{"compound": "Pt2CdZn", "space_group": "P4/mmm", "method": "PET-OMat-S (machine-learned potential)", "V/N [Å3/atom]": 16.1, "observed": "volume = 15.22 Å³/atom (diffraction)"}
{"compound": "hexagonal ZnTe", "space_group": "P6_3mc, #186", "method": "DFT (PBE)", "V/N [Å3/atom]": 29.3, "observed": "volume = 27.59 Å³/atom (diffraction)"}
{"compound": "orthorhombic Cd2SiO4", "space_group": "Pbam, #55", "method": "SevenNet-l3i5 (machine-learned potential)", "V/N [Å3/atom]": 11.3}
{"compound": "monoclinic Au4Pb2As2PSb", "space_group": "Cm, #8", "method": "DFT (PBEsol)", "V/N [Å3/atom]": 24.6}
{"compound": "monoclinic ScAlN2", "space_group": "Cm, #8", "method": "DFT (PBEsol)", "V/N [Å3/atom]": 11.8}
{"compound": "cubic Ge", "space_group": "Ia-3, #206", "method": "DFT (PBE)", "V/N [Å3/atom]": 21.9, "observed": "Ge (Fd-3m): volume = 22.64 Å³/atom (298 K, diffraction)"}
{"compound": "CdPb", "space_group": "P-6m2", "method": "PET-OMat-S (machine-learned potential)", "V/N [Å3/atom]": 28.3}
{"compound": "orthorhombic ScVGe4", "space_group": "F222, #22", "method": "DFT (PBE)", "V/N [Å3/atom]": 16.5}
{"compound": "orthorhombic CrFe2", "space_group": "Fmmm, #69", "method": "MEAM (force field)", "remark": "not the ground state", "V/N [Å3/atom]": 11.8}
{"compound": "rhombohedral CuNbO3", "space_group": "R-3c, #167", "method": "DFT (PBEsol)", "V/N [Å3/atom]": 10.9, "observed": "CuNbO3 (C2/m): volume = 13.54 Å³/atom (diffraction)"}
{"compound": "trigonal SiNb2N3", "space_group": "P-3m1, #164", "method": "DFT (PBE)", "V/N [Å3/atom]": 9.8}
{"compound": "tetragonal PtGe4", "space_group": "P4/nbm, #125", "method": "PET-MAD-S 1.6 (machine-learned potential)", "V/N [Å3/atom]": 17.9}
{"compound": "trigonal Ga6AsP2Sb3", "space_group": "P31m, #157", "method": "DFT (r2SCAN)", "V/N [Å3/atom]": 24.8}
{"compound": "PbSi2CGe2", "space_group": "Cm", "method": "PET-OMat-S (machine-learned potential)", "V/N [Å3/atom]": 20.6}
{"compound": "L11 PtPd", "space_group": "R-3m", "method": "DFT (PBE)", "V/N [Å3/atom]": 15.4}
{"compound": "orthorhombic WVO4", "space_group": "Cmmm, #65", "method": "PET-OMat-S (machine-learned potential)", "remark": "doubtful: it relaxed to a cell whose proportions differ from the given one's by over 8%", "V/N [Å3/atom]": 11.5}
{"compound": "triclinic RbAgIn2Br8", "space_group": "P-1, #2", "method": "DFT (PBEsol)", "V/N [Å3/atom]": 30.8}
{"compound": "cubic Na", "space_group": "Pm-3n, #223", "method": "PET-OMAD-S (machine-learned potential)", "V/N [Å3/atom]": 36.6, "observed": "Na (Im-3m): volume = 39.49 Å³/atom (293 K, diffraction)"}
{"compound": "tetragonal AlScGaN3", "space_group": "I4mm, #107", "method": "DFT (PBEsol)", "V/N [Å3/atom]": 9.7}
{"compound": "alpha-cristobalite SiO2", "space_group": "P41212", "method": "DFT (PBE)", "V/N [Å3/atom]": 15.3, "observed": "volume = 14.35 Å³/atom (diffraction)"}
{"compound": "monoclinic Zn2SiGeN4", "space_group": "Pc, #7", "method": "DFT (PBEsol)", "V/N [Å3/atom]": 10.8}
{"compound": "orthorhombic NaAs", "space_group": "P2_12_12_1, #19", "method": "SevenNet-0 (machine-learned potential)", "V/N [Å3/atom]": 25.2}
{"compound": "cubic perovskite CsPbF3", "method": "PW91", "V/N [Å3/atom]": 23.5, "observed": "volume = 21.77 Å³/atom (diffraction)"}
{"compound": "monoclinic Nb2W2S7Se", "space_group": "Pm, #6", "method": "optB88-vdW", "V/N [Å3/atom]": 19.5}
{"compound": "monoclinic Ga2Al2P3As", "space_group": "Cm, #8", "method": "DFT (PBE)", "V/N [Å3/atom]": 21.5}
{"compound": "tetragonal Fe2B", "space_group": "I4/mcm, #140", "method": "DFT (PBEsol)", "V/N [Å3/atom]": 8.6, "observed": "volume = 9.24 Å³/atom (diffraction)"}
{"compound": "2H-WTe2", "method": "rev-vdW-DF2", "V/N [Å3/atom]": 25.5}
{"compound": "orthorhombic Sn2SiGeO8", "space_group": "Immm, #71", "method": "MACE-MPA-0 (machine-learned potential)", "V/N [Å3/atom]": 10.7}
{"compound": "rhombohedral GeSb2Se4", "space_group": "R3m, #160", "method": "DFT-LDA", "V/N [Å3/atom]": 25.0}
{"compound": "monoclinic HfZrSi2", "space_group": "P2_1/m, #11", "method": "DFT (PBE)", "V/N [Å3/atom]": 17.5}
{"compound": "InGa2Sb3", "space_group": "Imm2", "method": "PET-MAD-S 1.6+D3(BJ) (machine-learned potential)", "V/N [Å3/atom]": 30.3}
{"compound": "tetragonal PdAuPb4", "space_group": "I422, #97", "method": "DFT (r2SCAN)", "V/N [Å3/atom]": 25.0}